Simulation summary

Ac₃CoO₆ (space group #14) by r2SCAN+U -> net magnetization 0.00 Bohr magnetons per atom
trirutile Cr₂O₆W by r²SCAN -> net magnetization 0.00 Bohr magnetons per atom
Zn15SnTa8N24 (space group P1) by HSEsol -> net magnetization 0.00 Bohr magnetons per atom
Al₆Fe₅Mn (space group #65) by r²SCAN -> net magnetization 0.04 Bohr magnetons per atom
AsNaO₅Sn (space group #15) by HSE -> net magnetization 0.00 Bohr magnetons per atom
In₁₆PrS₄₈Sc₁₅ (space group #1) by HSE06+D3 (remark: 4f moments left out) -> net magnetization 0.00 Bohr magnetons per atom
NbPSe (space group #71) by GGA-PBEsol -> net magnetization 0.00 Bohr magnetons per atom
BiPb₂Sr (space group #123) by r2SCAN+rVV10 -> net magnetization 0.00 Bohr magnetons per atom
Lu12Ta3WO28 (space group P1) by r²SCAN (remark: the magnetic order is undecided) -> net magnetization 0.02 Bohr magnetons per atom
Hf₅N₆Nb (space group #12) by GGA-PBEsol -> net magnetization 0.00 Bohr magnetons per atom
GeO₇Ti₃ (space group #11) by r²SCAN -> net magnetization 0.00 Bohr magnetons per atom
BaPt2P3 (space group P21/c) by r²SCAN -> net magnetization 0.00 Bohr magnetons per atom
As₂Ca₂Zn (space group #72) by r²SCAN -> net magnetization 0.00 Bohr magnetons per atom
As₂Co₂La (space group #139) by r²SCAN -> net magnetization 0.41 Bohr magnetons per atom; vs experimental value: saturation moment per atom = 0.2 μB (single crystal, 2 K, magnetization against field)
D022 Ni₃V by r²SCAN -> net magnetization 0.00 Bohr magnetons per atom
Cd₃OTi₃ (space group #227) by GGA-PBEsol -> net magnetization 0.00 Bohr magnetons per atom